Benchmark for C4H12F6N2Si (C2/c)

### Volume
| source | value | notes |
|---|---|---|
| r2SCAN+rVV10 | 8.3 Å³/atom | calculated |
| lab | 8.86 Å³/atom | 293 K, diffraction |